Simulation summary

Formula	Symmetry	Case	Method	Result	lab value
B1 BrNa	-	(110) face, 4.2 Å thick	r²SCAN	electron affinity 1.82 eV	BrNa (Fm-3m): electron affinity 0.4 eV (experimental parameter quoted from the review by Poole et al.)
C3N3Nb4V2	C2/m	(100) face, 13.7 Å thick	PBE	work function 3.95 eV	-